DFT results

compound & space group & case & functional & remark & result & lab value \\
\hline
monoclinic LaYSc2O6 (0 1 0) surface & #8 & 3.4 Å film & DFT (LDA) & - & surface energy 1.26 J/m2 & - \\
rhombohedral PbCdSeTe (11-20) surface & #160 & 4.3 Å film & HSEsol & - & theoretical smallest direct gap 2.647 eV & - \\
trigonal ordered AlAs0.75Sb0.25 & #156 & neutral V_Al (site 1 of 4), 32-atom cell & HSE06+D3(BJ) & doubtful: the moment doesn't fit the electron count, so bands are partly filled on this k-mesh & theoretical widest gap near the Fermi level 0.948 eV; theoretical gap between filled and empty levels 0.000 eV; net spin moment of the cell 2.002 μB; largest spin moment on one atom 0.286 μB & - \\
Rb2KF3 & C2/c & - & PET-MAD-S 1.6+D3(BJ) (machine-learned potential) & - & bulk modulus 34 GPa & - \\
α-PbO2-type SnO2 & - & - & MACE-MPA-0 (machine-learned potential) & - & energy of formation -1.81 eV/atom & SnO2 (tetragonal, P42/mnm): formation enthalpy = -577.63 kJ/mol (298 K) \\
orthorhombic PtSi & Pnma & (100) surface, 5.6 Å film & DFT-PBEsol & - & mean distance to the nearest neighbour 2.368 Å; distance between the film's outermost nuclei 4.486 Å; shortest distance between two atoms 2.352 Å & - \\
Cr2Se2Te & R3m & - & rev-vdW-DF2 & - & theoretical band gap 0.00 eV & - \\
trigonal In2AlAs3 & #156 & - & DFT-PBE & - & volume 27.3 Å³/atom & - \\
rhombohedral ordered Ga0.25In0.75As & #160 & Sn_As (site 3 of 4), 1 in 16 & DFT (r2SCAN) & doubtful: the moment doesn't fit the electron count, so bands are partly filled on this k-mesh & theoretical gap between filled and empty levels 0.000 eV & - \\
Cs2SiAs2 & Ibam & - & PBE+D3(BJ) & doubtful: it includes the strain energy of another functional's geometry & energy of formation -0.44 eV/atom & - \\
monoclinic ordered NbAs0.25P0.75 & #5 & - & DFT (r2SCAN) & doubtful: the average over energy may be far from the value at the Fermi level itself, and can even change the other way & density of states within about 0.4 eV of the Fermi level 0.232 states/eV per atom & - \\
trigonal MoN & #159 & - & DFT (r2SCAN) & - & density of states within about 0.4 eV of the Fermi level 0.357 states/eV per atom & - \\
3R-TaS2 & R3m & sheet, 2 layers & rev-vdW-DF2 & - & work function 6.16 eV & TaS2 (P63/mmc): work function = 5.6 eV \\
WMoS2Se2 & P-6m2 & Sb substituting for W, 1 in 4 & hybrid DFT (HSE06) & doubtful & net spin moment of the cell 0.500 μB; largest spin moment on one atom 0.091 μB & - \\
ordered Sn0.5Ge0.5Se & - & two-dimensional structure & DFT-PBE & doubtful & ionization energy 4.79 eV & - \\
orthorhombic LaY2TaO7 & #63 & - & DFT-PBEsol & doubtful: the cell and its end members may not have kept one structure & energy of mixing from La3TaO7 and Y3TaO7 in the Cmcm structure -31.35 meV/atom & - \\
tetragonal MgTa2O6 & #136 & - & HSE06@PBE & - & theoretical smallest direct gap 4.800 eV & band gap = 4.28 eV (absorption edge in optical transmission) \\
CsGaSe3 & P21/c & (010) surface, 6.4 Å film & PBE0@PBE & - & theoretical band gap 3.77 eV & bulk CsGaSe3 (monoclinic, one-dimensional chains with diselenide units, P21/c): band gap = 2.17 eV (powder, UV/vis diffuse reflectance) \\
WSSe & - & Br_S in a sheet, 1 in 12 & DFT (r2SCAN) & - & theoretical widest gap near the Fermi level 1.637 eV; theoretical gap between filled and empty levels 0.000 eV & - \\
monoclinic VW3Ge2Si6 (1 0 0) surface & #12 & 11.8 Å film & DFT-PBE & - & work function 4.52 eV & - \\
WMo2 & P-3m1 & (10-10) surface, 7.7 Å film & DFT-PBEsol & - & work function 4.27 eV & - \\
trigonal In2GaAsSb2 (11-20) surface & #156 & 6.6 Å film & DFT (r2SCAN) & - & ionization energy 4.91 eV & - \\
MgZn2-type ScRu2 & - & - & DFT (r2SCAN) & - & density of states within about 0.4 eV of the Fermi level 0.988 states/eV per atom & - \\
hexagonal La2SSe2 (11-20) surface & #187 & 9.3 Å film & DFT-PBEsol & doubtful: it includes the strain energy of another functional's geometry & surface energy 0.53 J/m2 & - \\
wurtzite CdS (10-10) surface & - & 18.1 Å film & DFT (r2SCAN) & doubtful: it includes the strain energy of another functional's geometry & surface energy 0.42 J/m2 & - \\
D022 ZrAl3 (1 0 0) surface & - & 7.9 Å film & DFT-PBE & - & surface energy 1.77 J/m2 & - \\
sinoite (Si2N2O) & - & (0 1 0) facet, 8.3 Å film & DFT-PBE & - & electron affinity 3.58 eV & - \\
monoclinic Ge3Si2C & #8 & Ga_Ge (next to 1 C), 1 in 18 & DFT-PBEsol & - & density of states within about 0.4 eV of the Fermi level 0.109 states/eV per atom & - \\
Heusler ScCu2In (1 1 0) surface & #225 & 8.9 Å film & DFT-PBEsol & - & surface energy 1.52 J/m2 & - \\
MoAlB MAB phase & Cmcm & - & r²SCAN+D3(BJ) & - & density of states within about 0.4 eV of the Fermi level 0.205 states/eV per atom & - \\
triclinic Si6Ge3CSn2 & #1 & neutral V_Ge (next to 1 C), 36-atom cell & DFT-PBEsol & - & largest shift of a host atom 0.521 Å & - \\
Cu3Au-type MnNi3 (1 1 1) surface & - & 8.1 Å film & DFT (LDA) & - & density of states within about 0.2 eV of the Fermi level 1.122 states/eV per atom; spin polarisation near the Fermi level -24.32 %; largest spin moment on one atom 3.818 μB & - \\